Calculations on magnesium germanium nitride in P3m1 (ε_biax = -2.25% in the (0001) plane) with MACE-MPA-0+D3(BJ) (machine-learned potential) (remark: without LO-TO splitting) yield a top zone-centre optical mode of 825 cm⁻¹.

Calculations on PbHgSSe in P4/mmm with MACE-MPA-0 (machine-learned potential) (remark: without LO-TO splitting) yield a top zone-centre optical mode of 113 cm⁻¹.

With SevenNet-l3i5 (machine-learned potential), we obtain for epsilon-FeSi in P213 (remark: without LO-TO splitting) a top zone-centre optical mode of 385 cm⁻¹. Experiment gives FeSi (P213) a highest zone-centre phonon of 436 cm⁻¹ (cubic B20, Raman scattering).

Calculations on ordered Sn0.2Si0.8C in P3m1 with DFT (LDA) (remark: without LO-TO splitting) yield a top zone-centre optical mode of 931 cm⁻¹.

With SevenNet-l3i5 (machine-learned potential), we obtain for ZrCd2 in P63/mmc (remark: without LO-TO splitting) a top zone-centre optical mode of 223 cm⁻¹.

Calculations on Ba2ZrPbO6 in P4/mmm with DFT-PBEsol (remark: without LO-TO splitting) yield a top zone-centre optical mode of 692 cm⁻¹.

With DFT-PBE, we obtain for CuGaSiO4 in Cc (remark: without LO-TO splitting) a top zone-centre optical mode of 952 cm⁻¹.

With MACE-MPA-0 (machine-learned potential), we obtain for Ag2InSb in Pmma (remark: without LO-TO splitting) a top zone-centre optical mode of 165 cm⁻¹.